When MnSn2 (I4/mcm) is calculated with DFT-r2SCAN, the unit cell dimension a is 6.740 Å and the c-axis lattice parameter is 5.605 Å. Experiment gives it a = 6.66 Å (tI12).

When marcasite-type osmium diantimonide is calculated with r²SCANh, the unit cell dimension a is 5.947 Å, the b-axis lattice constant is 6.701 Å and the c-axis lattice parameter is 3.227 Å. Measurements on it find a = 5.912, b = 6.653, c = 3.196 Å (diffraction, on the paper's own axes).

We ran DFT (LDA) on cubic silicon pyrophosphate (Pa-3) and found that its unit cell dimension a is 7.624 Å. When it is measured, a = 7.475 Å (cubic).

We ran r²SCAN+D3 on GaGd4SbS9 (Aea2) and found that its unit cell dimension a is 13.531 Å, its b-axis lattice constant is 13.881 Å and its c-axis lattice parameter is 14.093 Å. When it is measured, a = 13.573, b = 13.896, c = 14.098 Å (293 K, diffraction, on the paper's own axes).

We ran BEEF-vdW on Mn2Mo3O8 (P63mc) and found that its unit cell dimension a is 5.850 Å and its c-axis lattice parameter is 10.355 Å. When it is measured, a = 5.801, c = 10.273 Å (298 K, X-ray powder diffraction).

We ran SCAN on orthorhombic perovskite scandium aluminate and found that its unit cell dimension a is 5.215 Å, its b-axis lattice constant is 7.191 Å and its c-axis lattice parameter is 4.919 Å. Measurements on ScAlO3 (Pnma) find a = 5.232, b = 7.205, c = 4.937 Å (283 K, diffraction, on the paper's own axes).

When double perovskite NbAlCa2O6 is calculated with DFT-PBE, the unit cell dimension a is 5.398 Å, the b-axis lattice constant is 5.474 Å, the c-axis lattice parameter is 9.369 Å and the angle β between lattice vectors a and c is 125.06 °. Experimentally, NbAlCa2O6 (P21/c) has a = 5.378, b = 5.416 Å (diffraction, on the paper's own axes).

When Bi3CsSe5 (Pnma) is calculated with DFT-PBEsol, the unit cell dimension a is 22.572 Å, the b-axis lattice constant is 4.140 Å and the c-axis lattice parameter is 12.358 Å. Experiment gives it a = 22.74, b = 4.171, c = 12.472 Å (293 K, diffraction, on the paper's own axes).

When Na3As-type sodium antimonide is calculated with vdW-DF2, the unit cell dimension a is 5.409 Å and the c-axis lattice parameter is 9.611 Å. Experimentally, it has a = 5.355, c = 9.496 Å (Na3As type).

We ran LAK on α-titanium (P63/mmc) and found that its unit cell dimension a is 2.975 Å and its c-axis lattice parameter is 4.710 Å. Experiment gives it a = 2.95, c = 4.683 Å (α, hcp, commercially pure).

We ran B3LYP on BaB6 (Pm-3m) and found that its unit cell dimension a is 4.282 Å. As measured, it has a = 4.269 Å (simple cubic CsCl structure).

When gamma-indium monoselenide (R3m) is calculated with DFT-HSE06, the unit cell dimension a is 4.040 Å and the c-axis lattice parameter is 27.498 Å. In experiments on it, a = 4.002, c = 24.961 Å (gamma polytype, rhombohedral, X-ray diffraction).

We ran LAK on FeB-type PtY and found that its unit cell dimension a is 7.170 Å, its b-axis lattice constant is 4.560 Å and its c-axis lattice parameter is 5.640 Å.

We ran DFT-PBEsol on gallium trichloride (C2/m) and found that its unit cell dimension a is 12.641 Å, its b-axis lattice constant is 6.976 Å, its c-axis lattice parameter is 7.276 Å and its angle β between lattice vectors a and c is 127.72 °.

When rock-salt ScN (Fm-3m) is calculated with MS2, the unit cell dimension a is 4.494 Å. As measured, it has a = 4.502 Å (rocksalt).

When rutile-type cobalt(II) fluoride is calculated with DFT-HSE06, the unit cell dimension a is 4.714 Å and the c-axis lattice parameter is 3.187 Å. Experiment gives CoF2 (P42/mnm) a = 4.7, c = 3.19 Å (rutile).

We ran vdW-DF3-opt2 on 1T-VSe2 (P-3m1) and found that its unit cell dimension a is 3.328 Å and its c-axis lattice parameter is 6.104 Å. In the lab, VSe2 (P-3m1) shows a = 3.355, c = 6.134 Å (CdI2 type).

When Ni5Pr (P6/mmm) is calculated with vdW-DF-cx, the unit cell dimension a is 4.919 Å and the c-axis lattice parameter is 3.922 Å. When it is measured, a = 4.95, c = 3.97 Å (Zn5Ca type).

When AlNiY (P-62m) is calculated with revTPSS, the unit cell dimension a is 6.887 Å and the c-axis lattice parameter is 3.888 Å. Experimentally, it has a = 7.045, c = 3.845 Å (hexagonal ZrNiAl type, 300 K, powder XRD).

We ran DFT-PBEsol on ruthenium sesquisilicide (Pbcn) and found that its unit cell dimension a is 11.026 Å, its b-axis lattice constant is 8.940 Å and its c-axis lattice parameter is 5.519 Å. Experiment gives it a = 10.991, b = 8.905, c = 5.495 Å (diffraction, on the paper's own axes).

We ran BEEF-vdW on sodium peroxide (P-62m) and found that its unit cell dimension a is 6.296 Å and its c-axis lattice parameter is 4.540 Å. Measurements on Na2O2 (P-62m) find a = 6.22, c = 4.47 Å.

When dioptase (CuSiO3·H2O) is calculated with vdW-DF-cx, the unit cell dimension a is 14.615 Å and the c-axis lattice parameter is 7.771 Å. Experimentally, CuSiO3·H2O (R-3) has a = 14.698, c = 7.192 Å (diffraction).

We ran B3LYP on VCu2RbS4 (Ama2) and found that its unit cell dimension a is 7.734 Å, its b-axis lattice constant is 18.955 Å and its c-axis lattice parameter is 5.540 Å. In experiments on VCu2RbS4 (Ama2), a = 7.382, b = 18.187, c = 5.413 Å (293 K, diffraction, on the paper's own axes).

When chalcopyrite CuGaTe2 (I-42d) is calculated with DFT (LDA), the unit cell dimension a is 5.920 Å and the c-axis lattice parameter is 11.827 Å. Measurements on it find a = 6.013, c = 11.93 Å (chalcopyrite, 298 K).